DFT results

HSE06@PBE predicts that Ba₂ZrSnO₆ [P4/mmm] (at 8 GPa) has a calculated band-gap energy of 4.51 eV. Experimentally, BaZr0.5Sn0.5O3 (alloy, Pm-3m) at ambient pressure has a band gap of 4.2 eV (UV-vis diffuse reflectance at room temperature).

HSE06@PBE gives a two-dimensional crystal of Ge₃Si₃P₄As₂ (+1% biaxial strain in its plane) a calculated band-gap energy of 2.26 eV.